Calculated properties

| Formula | Space group | Method | Mean atomic volume [A^3/atom] | measured |
|---|---|---|---|---|
| monoclinic barium zinc fluoride (BaZn2F7) | #14 | r2SCAN | 13.1 | - |
| hexagonal La-Mg-Pt-Au compound La3Mg3PtAu2 | #189 | r2SCAN | 24.8 | - |
| Ba2FeRhO6 | Fm-3m | r2SCAN+U | 12.9 | - |
| monoclinic HfZr2Ni3PdAs4 | #6 | r2SCAN | 16.6 | - |
| monoclinic RbKNaBP2 | #12 | r2SCAN+rVV10 | 27.4 | - |
| tetragonal Ba-Pd-Pt-Sn compound BaPdPtSn2 | #129 | r2SCAN | 24.3 | - |
| CsRbVS3 | C2/m | r2SCAN+rVV10 | 31.1 | - |
| orthorhombic Nb-Pd compound Nb4Pd | #69 | r2SCAN | 17.3 | - |
| orthorhombic zirconium rhenium silicide (ZrReSi2) | #55 | r2SCAN | 15.7 | - |
| orthorhombic Mg-Pd-In compound MgPd2In | #63 | r2SCAN | 16.6 | - |
| trigonal potassium dysprosium osmium oxide (K3DyOs2O9) | #164 | r2SCAN | 13.1 | - |
| hR24-WB3 | R-3m | r2SCAN | 9.1 | - |
| rhombohedral sodium lithium silver chloride (Na3LiAg4Cl8) | #166 | r2SCAN | 21.2 | - |
| tetragonal Ba-Au-In compound Ba5AuIn4 | #123 | r2SCAN | 37.2 | - |
| cubic V-Co-Ga compound V3Co3Ga2 | #224 | r2SCAN | 12.1 | - |
| tetragonal V-Ni-Ga compound VNi6Ga | #123 | r2SCAN | 10.9 | - |
| Cd2Si2As3P | C2 | r2SCAN | 23.2 | - |
| orthorhombic copper palladium fluoride (CuPd2F11) | #72 | r2SCAN+rVV10 | 14.9 | - |
| tetragonal EuBi2O4Br | #123 | r2SCAN | 17.8 | volume 17.46 Å³/atom (diffraction) |
| orthorhombic Sr-Ca-Sn compound Sr3CaSn16 | #44 | r2SCAN | 28.6 | - |
| orthorhombic cobalt gallium arsenide (Co5Ga2As) | #55 | r2SCAN | 11.6 | - |
| Ta4FeCo | I422 | r2SCAN | 15.6 | - |
| orthorhombic ScSAt | #59 | r2SCAN+rVV10 | 30.8 | - |
| CePuIr2P2 | P-3m1 | r2SCAN | 19.1 | - |
| rhombohedral potassium silver plutonium oxide (K2AgPu3O12) | #166 | r2SCAN+U | 16.0 | - |
| In2ThCl6 | P21/c | r2SCAN+rVV10 | 31.8 | - |
| hexagonal Zn-In-Ga compound Zn2InGa9 | #191 | r2SCAN | 19.0 | - |
| tetragonal palladium copper gallium phosphide (Pd4CuGaP) | #123 | r2SCAN | 14.4 | - |
| triclinic CoTa3(PO4)6 | #1 | r2SCAN+U | 14.0 | - |
| orthorhombic potassium copper magnesium fluoride (K4Cu3MgF12) | #65 | r2SCAN | 12.9 | - |
| tetragonal Ca-Sc-Ru compound CaSc2Ru | #123 | r2SCAN | 24.1 | - |
| orthorhombic Sr-Ru-Ga compound SrRu2Ga5 | #71 | r2SCAN | 18.6 | - |